Simulation summary

crystal & symmetry & system & functional & remark & result & experiment \\
\hline
CdZn2Se2Te & Cmc21, orthorhombic & - & PET-OMAD-S+D3(BJ) (machine-learned potential) & - & B0 59 GPa & - \\
ZnHfS2O & Cc, monoclinic & - & HSE06 & - & formation enthalpy -1.7 eV atom⁻¹ & - \\
Mo2PtB2 & Immm, orthorhombic & in the Mo2CoB2 lattice & PBEsol & - & electron-phonon interaction constant lambda 0.420; mean free path of electrons at 300 K 6.311 nm & - \\
Ta2Ni4Al3Ge3 & I4/mmm, tetragonal & - & MS-B86bl & - & mean density of states in a window of roughly ±0.4 eV centred on EF 0.326 states/eV per atom & - \\
ordered Ge0.75Si0.25 & P-4m2, tetragonal & -1.5% uniaxial strain parallel to [001] & r2SCAN0 & - & calculated bandgap energy 1.6 eV & - \\
InSc2Hf & P4/mmm, tetragonal & - & HSE06 & - & mean density of states in a window of roughly ±0.2 eV centred on EF 0.775 states/eV per atom; avg. Fermi velocity vF 3.820 10⁵ m/s & - \\
In2Al2AsN3 & P3m1 & - & r2SCAN & - & crystal density 5.256 g/cc; mean nearest-neighbour distance 2.040 angstrom; a-axis lattice constant 3.184 angstrom; lattice parameter c 14.41 angstrom; mean bond length between the N site and its 4 nearest neighbours 2.002 angstrom & - \\
RbHgBiBr5Cl & P1 & - & PBEsol & - & volume 37 Å3/atom & - \\
L12 PdCu3 & Pm-3m & - & HSE06 & - & formation enthalpy -0.2 eV atom⁻¹ & - \\
ordered Cd0.5Mg0.5S & R3m, rhombohedral & - & HSE06 & without LO-TO splitting & top zone-centre optical mode 375 cm-1 & - \\
Zn3TiRh4 & P4/mmm, tetragonal & - & LDA & - & mean density of states in a window of roughly ±0.2 eV centred on EF 0.370 states/eV per atom & - \\
ScAuO2 & R-3m & - & SevenNet-0 (machine-learned potential) & without LO-TO splitting & top zone-centre optical mode 641 cm-1 & - \\
ordered In1.5Al0.5AsBi & P3m1, trigonal & in the In3AlAs2Sb2 lattice & TPSS & - & mean density of states in a window of roughly ±0.2 eV centred on EF 0.117 states/eV per atom & - \\
Ti2Sn & P63/mmc, hexagonal & +3% biaxial strain parallel to (0001), zero out-of-plane strain & HSE12 & - & E_strained − E_unstrained 32.74 meV/atom; half-trace of the in-plane stress tensor (compression negative) 9.132 GPa & - \\
YZr3 & P-6m2, hexagonal & - & PBEsol & - & calculated bandgap energy 0.0 eV & - \\
low quartz (SiO2) & - & +2% isotropic strain within the (0001) plane & PET-OMAD-S (machine-learned potential) & - & volume 13 Å3/atom & unstrained SiO2 (P3121): volume = 12.56 Å³/atom (diffraction) \\
ScPO4 & P2/c, monoclinic & - & LDA & doubtful: it includes the strain energy of another functional's geometry & formation enthalpy -3.0 eV atom⁻¹ & - \\
Mo3Ni & Cmmm, orthorhombic & - & MVS & - & mean density of states in a window of roughly ±0.2 eV centred on EF 0.802 states/eV per atom; avg. Fermi velocity vF 4.664 10⁵ m/s & - \\
SrPb3O4 & Pm, monoclinic & - & rVV10 & doubtful & hole eff. mass (directional harmonic avg.) 0.673 m_e & - \\
ordered In0.5Ga0.5S & Pmn21, orthorhombic & - & PBEsol & doubtful: it relaxed to a cell whose proportions differ from the given one's by over 8% & static εr 17 & - \\
Sn2GePb9 & P3m1, trigonal & - & LDA & - & elastic constant C33 68.18 GPa; elastic constant C44 13.39 GPa; νH 0.323; polycrystalline longitudinal elastic wave velocity vl 2.604 km s⁻¹; speed of sound (shear waves, polycrystal) 1.331 km s⁻¹; Debye characteristic temperature from elastic data 135.7 K & - \\
ReNb2S2Se4 & P3m1 & - & r2SCAN+rVV10+SOC & - & calculated bandgap energy 0.0 eV & - \\
PdSb2 & Pnnm, orthorhombic & - & r2SCAN & - & formation enthalpy -0.3 eV atom⁻¹ & - \\
Sc3PTe2 & I4/mmm, tetragonal & in the In3PTe2 lattice & HSE06 & - & calculated bandgap energy 0.0 eV & - \\
ordered ZnS0.2Te0.8 & R3m, rhombohedral & strained +1.12% in shear between [11-20] and [0001] & Stillinger-Weber (force field) & without LO-TO splitting & top zone-centre optical mode 399 cm-1 & - \\
Pd2Co3 & I4/mmm, tetragonal & - & PBEsol & - & volume 12 Å3/atom & - \\
NbTiGe & P-62m, hexagonal & - & TM & doubtful: the average over energy may be far from the value at the Fermi level itself, and can even change the other way & mean density of states in a window of roughly ±0.2 eV centred on EF 0.730 states/eV per atom & - \\
LaPtAs & P-6m2, hexagonal & - & MACE-MPA-0 (machine-learned potential) & - & formation enthalpy -1.3 eV atom⁻¹ & - \\
K6PbGeSe6 & Cm & - & WC & doubtful & hole eff. mass (directional harmonic avg.) 0.641 m_e & - \\
KNa2Au3SbP & R3m & - & r2SCAN & - & a-axis lattice constant 5.884 angstrom; lattice parameter c 20.01 angstrom; crystal density 6.882 g/cc; mean nearest-neighbour distance 2.758 angstrom; minimum first-shell distance around Sb 2.709 angstrom; distance from antimony to the furthest atom in its first coordination sphere 2.709 angstrom & - \\
Pd3Cu2Ge & Cmmm & -3% uniaxial strain along [010], other dimensions held & HSE06 & - & calculated bandgap energy 0.0 eV & - \\
inverse perovskite Sc3InN & - & - & r2SCAN & - & a-axis lattice constant 4.455 angstrom; crystal density 4.954 g/cc; mean nearest-neighbour distance 2.412 angstrom; average nearest-neighbor distance around Sc (CN = 2) 2.227 angstrom & a = 4.448 Å (cubic) \\